DFT results

Q: What does DFT-r2SCAN give for the Pd-Au-In compound Pd$_{3}$Au$_{3}$In$_{2}$ (Pmmm) (-1.5% uniaxial strain along [001])?
A: The cell length a is 4.145 Å, the b-axis lattice constant is 4.173 Å, the lattice constant c is 7.886 Å, the ρ is 13.87 g cm⁻³, the average nearest-neighbor distance is 2.840 Å and the distance from palladium to the closest atom in its first coordination shell is 2.813 Å.

Q: What does HSE06+D3 give for Pt$_{5}$S$_{8}$Se$_{2}$ (P$\bar{3}$m1) (+1% uniaxial strain along [1-100])?
A: The cell length a is 3.588 Å, the lattice constant c is 25.88 Å, the ρ is 8.048 g cm⁻³, the average nearest-neighbor distance is 2.396 Å, the distance from platinum to the closest atom in its first coordination shell is 2.378 Å and the longest Pt–neighbour distance in the first coordination sphere is 2.474 Å.

Task: estimate the DFT-r2SCAN result for BaAg$_{2}$AlSe$_{4}$ (barium silver aluminum selenide) (I$\bar{4}$2m).
Answer: cell length a 7.129 Å, lattice constant c 8.200 Å, ρ 5.546 g cm⁻³ and average nearest-neighbor distance 2.581 Å

Q: What does DFT-PBEsol give for CsBrF6 (R-3m)?
A: The cell length a is 5.763 Å, the ρ is 3.604 g cm⁻³ and the average nearest-neighbor distance is 2.057 Å.

In the lab, ZrTiTe4 (P2/m) shows c = 6.55 Å (X-ray diffraction, on the paper's own axes).
Q: What does r²SCAN+D3(BJ) give for ZrTiTe$_{4}$ (zirconium titanium telluride) (P2/m) (-1.2% biaxial strain in the (100) plane)?
A: The cell length a is 6.644 Å, the b-axis lattice constant is 3.840 Å, the lattice constant c is 6.657 Å, the ρ is 6.349 g cm⁻³, the average nearest-neighbor distance is 2.798 Å and the distance from zirconium to the closest atom in its first coordination shell is 2.861 Å.

Task: estimate the DFT-r2SCAN result for Ti$_{2}$ZnN MAX phase.
Answer: cell length a 3.009 Å, lattice constant c 13.32 Å, ρ 5.569 g cm⁻³, average nearest-neighbor distance 2.255 Å, distance from nitrogen to the closest atom in its first coordination shell 2.072 Å and longest N–neighbour distance in the first coordination sphere 2.072 Å

Q: What does DFT-r2SCAN give for CoNi3SiGe (P3m1) (at 6 GPa)?
A: The cell length a is 3.875 Å, the lattice constant c is 4.934 Å, the ρ is 8.688 g cm⁻³, the average nearest-neighbor distance is 2.304 Å, the distance from cobalt to the closest atom in its first coordination shell is 2.425 Å and the longest Co–neighbour distance in the first coordination sphere is 2.607 Å.

Task: estimate the r²SCAN+D3(BJ) result for Ti$_{2}$Ta$_{2}$Se$_{7}$Te (Pm).
Answer: cell length a 6.128 Å, b-axis lattice constant 3.527 Å, lattice constant c 12.58 Å, ρ 6.951 g cm⁻³, average nearest-neighbor distance 2.580 Å and interaxial angle β in the conventional cell 90.07 degrees

Q: What does DFT-HSE06 give for SrPb$_{4}$Se$_{4}$S (Immm)?
A: The cell length a is 4.351 Å, the b-axis lattice constant is 6.138 Å, the lattice constant c is 21.77 Å, the ρ is 7.222 g cm⁻³ and the average nearest-neighbor distance is 3.056 Å.

Task: estimate the DFT-PBEsol result for Mg4Zn4TeSSe6 (Cm).
Answer: cell length a 27.01 Å, b-axis lattice constant 4.101 Å, lattice constant c 7.087 Å, ρ 4.212 g cm⁻³, average nearest-neighbor distance 2.469 Å and interaxial angle β in the conventional cell 94.81 degrees

Task: estimate the DFT-r2SCAN result for the Fe-Co-Mn compound FeCoMn (Pnma) (-1% uniaxial strain along [010]).
Answer: cell length a 4.256 Å, b-axis lattice constant 3.825 Å, lattice constant c 7.335 Å, ρ 9.439 g cm⁻³, average nearest-neighbor distance 2.374 Å and distance from iron to the closest atom in its first coordination shell 2.371 Å

Q: What does DFT-HSE06 give for Pb$_{4}$GaNbO$_{8}$ (lead gallium niobium oxide) (Cmmm) (at 2 GPa)?
A: The cell length a is 5.532 Å, the b-axis lattice constant is 12.87 Å, the lattice constant c is 5.532 Å, the ρ is 9.443 g cm⁻³, the average nearest-neighbor distance is 2.120 Å and the mean distance d$_{avg}$ of the 6 nearest atoms from the Nb site is 1.970 Å.

Task: estimate the DFT-HSE06 result for CaZrSiGeO$_{7}$ (P1) (-0.8% biaxial strain in the (001) plane).
Answer: cell length a 4.749 Å, b-axis lattice constant 5.549 Å, lattice constant c 5.621 Å, ρ 4.038 g cm⁻³, average nearest-neighbor distance 1.762 Å and distance from calcium to the closest atom in its first coordination shell 2.277 Å

Experimentally, MgCu2O3 (Pmmn) has a = 4, b = 9.35, c = 3.19 Å (diffraction, on the paper's own axes).
Q: What does DFT-r2SCAN give for MgCu$_{2}$O$_{3}$ (magnesium copper oxide) (Pmmn) (-0.5% uniaxial strain along [100])?
A: The cell length a is 4.007 Å, the b-axis lattice constant is 9.348 Å, the lattice constant c is 3.168 Å, the ρ is 5.580 g cm⁻³, the average nearest-neighbor distance is 1.935 Å and the distance from copper to the closest atom in its first coordination shell is 1.906 Å.

Task: estimate the r²SCAN+rVV10 result for Ge$_{3}$Cl$_{2}$Br$_{4}$ (P$\bar{3}$m1).
Answer: cell length a 3.952 Å, lattice constant c 18.50 Å, ρ 4.035 g cm⁻³, average nearest-neighbor distance 2.753 Å, distance from germanium to the closest atom in its first coordination shell 2.686 Å and longest Ge–neighbour distance in the first coordination sphere 2.809 Å

Q: What does DFT-HSE06 give for Cd4OS3 (Pmn21) (-1.5% uniaxial strain along [100])?
A: The cell length a is 7.941 Å, the b-axis lattice constant is 7.030 Å, the lattice constant c is 6.553 Å, the ρ is 5.101 g cm⁻³, the average nearest-neighbor distance is 2.337 Å and the distance from oxygen to the closest atom in its first coordination shell is 2.216 Å.

Experimentally, C4H10Br2CuN10 (P-1) has a = 5.222, b = 6.508, c = 9.117 Å (295 K, X-ray powder diffraction, on the paper's own axes).
Task: estimate the r²SCAN+D3(BJ) result for C$_{4}$H$_{10}$Br$_{2}$CuN$_{10}$ (P$\bar{1}$) (at 8 GPa).
Answer: cell length a 4.730 Å, b-axis lattice constant 5.924 Å, lattice constant c 8.642 Å, ρ 3.030 g cm⁻³, average nearest-neighbor distance 1.272 Å and distance from hydrogen to the closest atom in its first coordination shell 1.021 Å

Q: What does DFT-r2SCAN give for HfNbCoGe$_{2}$ (hafnium niobium cobalt germanide) (C2/m) (+2% biaxial strain in the (001) plane)?
A: The cell length a is 9.663 Å, the b-axis lattice constant is 4.008 Å, the lattice constant c is 9.375 Å, the ρ is 9.900 g cm⁻³, the average nearest-neighbor distance is 2.465 Å and the distance from germanium to the closest atom in its first coordination shell is 2.296 Å.

Task: estimate the HSE06+D3 result for InGaAlTe$_{3}$ (indium gallium aluminum telluride) (Cm) (+2.4% biaxial strain in the (001) plane).
Answer: cell length a 18.57 Å, b-axis lattice constant 4.258 Å, lattice constant c 10.87 Å, ρ 4.793 g cm⁻³, average nearest-neighbor distance 2.631 Å and distance from tellurium to the closest atom in its first coordination shell 2.632 Å

Q: What does DFT-r2SCAN give for the Pt-Cu-Al compound Pt$_{5}$Cu$_{2}$Al$_{7}$ (Cmmm) (-1.6% biaxial strain in the (001) plane)?
A: The cell length a is 4.046 Å, the b-axis lattice constant is 28.33 Å, the lattice constant c is 3.380 Å, the ρ is 11.07 g cm⁻³, the average nearest-neighbor distance is 2.613 Å and the distance from copper to the closest atom in its first coordination shell is 2.603 Å.

Task: estimate the DFT-HSE06 result for K$_{2}$PbCd$_{2}$Te$_{4}$ (potassium lead cadmium telluride) (C2/m) (+1% uniaxial strain along [100]).
Answer: cell length a 17.46 Å, b-axis lattice constant 4.620 Å, lattice constant c 8.646 Å, ρ 5.173 g cm⁻³, average nearest-neighbor distance 3.050 Å and distance from lead to the closest atom in its first coordination shell 3.268 Å

Q: What does DFT-r2SCAN give for YCoRuGe$_{2}$ (yttrium cobalt ruthenium germanide) (I$\bar{4}$m2)?
A: The cell length a is 4.075 Å, the lattice constant c is 10.02 Å, the ρ is 7.865 g cm⁻³ and the average nearest-neighbor distance is 2.531 Å.

As measured, Li3TaO4 (C2/c) has a = 8.508, b = 8.516, c = 9.338 Å (diffraction, on the paper's own axes).
Task: estimate the DFT-r2SCAN result for beta-lithium orthotantalate (C2/c) (at 5 GPa).
Answer: cell length a 8.336 Å, b-axis lattice constant 8.366 Å, lattice constant c 9.181 Å, ρ 6.198 g cm⁻³, average nearest-neighbor distance 1.960 Å and distance from oxygen to the closest atom in its first coordination shell 1.878 Å

Q: What does HSE06+D3 give for Ti$_{2}$I$_{5}$Br (Amm2)?
A: The cell length a is 6.341 Å, the b-axis lattice constant is 12.78 Å, the lattice constant c is 7.183 Å, the ρ is 4.622 g cm⁻³, the average nearest-neighbor distance is 2.683 Å and the distance from bromine to the closest atom in its first coordination shell is 2.515 Å.